Simulation summary

According to HSE06@PBE, GaAlO3 [R32, no. 155] has a calculated E_g^dir of 5.973 eV. Experimentally, GaAlO3 (alloy, R-3c) has a band gap of 6.45 eV (film, XPS energy-loss onset).

At the DFT-PBEsol level, WMoN2 [P6_3/mmc, no. 194] (ε_biax = +0.8% in the (0001) plane) shows an electronic density of states near the Fermi level (within about 0.2 eV) of 0.352 states/eV per atom, a total energy per atom referenced to zero strain of 3.012 meV per atom and a mean in-plane stress (negative in compression) of 5.935 GPa.

According to MS2, Ta2MoC3 [P-3m1] (remark: doubtful: it includes the strain energy of another functional's geometry) has a formation energy per atom of -0.30 eV atom⁻¹.

According to PBE+D3(BJ), ZrSnTe4 [P-3m1, no. 164] has a formation energy per atom of -0.48 eV atom⁻¹.

According to DFT-PBEsol, YScN2 [P4/mmm, no. 123] has a C44 of 141.6 GPa, a Poisson's ratio ν_H in the Hill approximation of 0.198, a longitudinal wave velocity of the polycrystalline aggregate of 8.460 km s⁻¹, a transverse acoustic velocity v_T in polycrystalline form of 5.192 km s⁻¹ and an elastic-constant Debye temperature T_D of 728.7 K.

According to MACE-MPA-0 (machine-learned potential), IrNi3Si4 [Pm, no. 6] has an incompressibility of 169 GPa.

According to MACE-MPA-0+D3(BJ) (machine-learned potential), 3R-molybdenum(IV) sulfide [R3m, no. 160] (under an applied pressure of 0.5 GPa) has an average volume per atom of 17.4 Å^3/atom. When MoS2 (R3m) at ambient pressure is measured, the volume is 17.68 Å³/atom (diffraction).

According to PET-OMat-S+D3(BJ) (machine-learned potential), InTaC2 [P6_3mc, no. 186] has an incompressibility of 150 GPa.

According to PET-OMAD-S (machine-learned potential), face-centered cubic zinc metal has an average volume per atom of 14.2 Å^3/atom. Experimentally, Zn (P63/mmc) has a volume of 15.21 Å³/atom (diffraction).

At the DFT (LDA) level, manganese metal [I4/mmm, no. 139] shows an electronic density of states near the Fermi level (within about 0.4 eV) of 1.423 states/eV per atom and a maximum atom-resolved spin moment of 1.323 μB. In the lab, Mn (γ) shows an ordered moment of 2.4 μB (for Mn, antiferromagnetic).

At the optB86b-vdW level, L12 ScIr3 [Pm-3m, no. 221] shows an average volume per atom of 15.1 Å^3/atom.

At the DFT (LDA) level, trigonal dilithium hexafluorozirconate (ε_biax = +0.5% in the (0001) plane) (remark: doubtful) shows an electron band mass of 4.31 m_0.

At the DFT-r2SCAN level, CaF2-type cobalt disilicide ((001)-plane biaxial strain: +2.4%, cell clamped out of plane) shows an electronic density of states near the Fermi level (within about 0.2 eV) of 0.340 states/eV per atom, a mean Fermi velocity ⟨v_F⟩ of 7.541 10⁵ m/s, a total energy per atom referenced to zero strain of 17.92 meV per atom and a mean in-plane stress (negative in compression) of 9.133 GPa.

At the DFT-PBE level, CsBa2AsCl2 [P-6m2] (+1.5% uniaxial strain along [11-20]) shows a calculated E_g^dir of 1.016 eV.

At the HSEsol level, a sheet of CuI shows an ionization energy of 5.79 eV.

At the DFT (LDA) level, Cs2FeGaS4 [C2, no. 5] (ε_biax = -3% in the (001) plane) shows an average volume per atom of 26.1 Å^3/atom.

At the PBE+U level, Sr3NiO4F [I4/mcm, no. 140] shows a unit cell dimension a of 6.831 Å and a c-axis lattice parameter of 11.43 Å.

At the LAK level, AuN2 [Fmmm] shows an electronic density of states near the Fermi level (within about 0.2 eV) of 0.602 states/eV per atom and a mean Fermi velocity ⟨v_F⟩ of 4.014 10⁵ m/s.

At the SevenNet-0 (machine-learned potential) level, Cu3Co3O8 [R-3m, no. 166] shows a C11 of 72.55 GPa, a C12 of 159.6 GPa, a C13 of 90.75 GPa, a C33 of 159.1 GPa and a C44 of 12.86 GPa.

According to DFT (LDA), PbSrTi2O6 [Fm-3m, no. 225] (in the unit cell of BaSrTi2O6) has an incompressibility of 181 GPa.

According to PET-MAD-S 1.6 (machine-learned potential), In2BAl2As5 [R3m, no. 160] has a formation energy per atom of -0.23 eV atom⁻¹.

At the DFT-PBEsol level, Au2PdSn2Sb [P-4m2, no. 115] (in the unit cell of Au2InSn2Sb) (remark: doubtful) shows an electronic density of states near the Fermi level (within about 0.2 eV) of 0.460 states/eV per atom.

At the DFT (LDA) level, Cd3S2Se [Cm, no. 8] (ε_biax = -0.75% in the (100) plane) shows a directionally averaged hole effective mass (harmonic mean) of 0.218 m_0, a total energy per atom referenced to zero strain of 0.634 meV per atom and a mean in-plane stress (negative in compression) of -0.532 GPa.

According to DFT-PBEsol, YScInN3 [P3m1] (remark: doubtful) has a directionally averaged hole effective mass (harmonic mean) of 0.412 m_0.

According to Stillinger-Weber (force field), Zn2STe [R3m, no. 160] has a minimum optical phonon frequency ω_min at the Γ point (imaginary modes negative) of 84.85 1/cm.

According to DFT-PBE, Ca2ZnO2Cl2 [I4/mmm, no. 139] has an average volume per atom of 16.9 Å^3/atom.

According to DFT-PBE, SiGe [P3m1, no. 156] (remark: doubtful: it includes the strain energy of another functional's geometry) has a formation energy per atom of 0.05 eV atom⁻¹.

At the DFT-PBEsol level, ZrVSiGe [Pmm2, no. 25] shows an electronic density of states near the Fermi level (within about 0.2 eV) of 0.847 states/eV per atom and a mean Fermi velocity ⟨v_F⟩ of 3.081 10⁵ m/s.

At the DFT-r2SCAN level, wurtzite LaN [P63mc] shows a C33 of 81.16 GPa, a C44 of 40.17 GPa, a Poisson's ratio ν_H in the Hill approximation of 0.391, a longitudinal wave velocity of the polycrystalline aggregate of 4.487 km s⁻¹, a transverse acoustic velocity v_T in polycrystalline form of 1.900 km s⁻¹ and an elastic-constant Debye temperature T_D of 228.5 K. Experiment gives LaN (B1, Fm-3m) a Debye temperature of 300 K (calorimetric, computed per mole of metal atoms, not per mole of all atoms, low-temperature specific heat).

According to rev-vdW-DF2, SiC [P-6m2] has a minimum optical phonon frequency ω_min at the Γ point (imaginary modes negative) of 65.50 1/cm.

At the DFT-PBE level, Ca6Au14NiGe7 [Pm] shows a formation energy per atom of -0.50 eV atom⁻¹.

According to DFT-PBE, VNb2CN2 [P-6m2, no. 187] has an electronic density of states near the Fermi level (within about 0.2 eV) of 0.420 states/eV per atom.